Lattice constant c: theory against experiment

kotulskite (PdTe) (P63/mmc): calculated: DFT-r2SCAN 5.74 Å; DFT-PBE 5.732 Å; DFT-PBEsol 5.612 Å | expt.: 5.671 Å (NiAs-type hexagonal, powder X-ray diffraction); 5.67 Å (NiAs type)
LuCr6Ge6 (P6/mmm): calculated: DFT-PBE 8.293 Å | expt.: 8.265 Å (single crystal, 295 K, single-crystal X-ray diffraction)
Ti6O (P-31m): calculated: DFT-r2SCAN 4.726 Å; DFT-PBEsol 4.691 Å | expt.: 4.74 Å (diffraction)
Li2ReO3 (R-3c): calculated: DFT-r2SCAN 14.83 Å | expt.: 14.788 Å (neutron powder diffraction)
LiScF4 (I41/a): calculated: DFT-HSE06 10.09 Å; DFT-r2SCAN 10.05 Å | expt.: 10.075 Å (powder X-ray diffraction)
calcite-type FeBO3 (R-3c): calculated: DFT-PBEsol 14.35 Å; DFT-r2SCAN 14.48 Å; DFT-PBE 14.65 Å; PBE0 14.53 Å; DFT-HSE06 14.53 Å | expt.: 14.496 Å (calcite structure); 14.493 Å (rhombohedral calcite structure, single crystal); 14.488 Å (calcite type, 298 K, X-ray powder diffraction)
Sc2Co3Si (P63/mmc): calculated: DFT-PBEsol 7.391 Å; DFT-r2SCAN 7.412 Å; DFT-PBE 7.48 Å | expt.: 7.91 Å (diffraction)
K2PtC6N6 (P-31m): calculated: DFT-PBEsol 6.74 Å; DFT-HSE06 6.762 Å | expt.: 6.661 Å (296 K, diffraction)
Gd2O2Te (I4/mmm): calculated: DFT-PBE 12.68 Å; DFT-PBEsol 12.44 Å | expt.: 12.547 Å (powder X-ray diffraction)
Na3Ce2C4O12F (P63/mmc): calculated: DFT-PBEsol 22.55 Å | expt.: 22.82 Å (diffraction)
gamma2-Mn5Al8: calculated: DFT-r2SCAN 7.845 Å | expt.: 7.933 Å (powder diffraction)
CsYbSe2 (P63/mmc): calculated: DFT-HSE06 16.6 Å | expt.: 16.505 Å (hexagonal delafossite-type, AA stacking, single crystal, 100 K, single-crystal X-ray diffraction)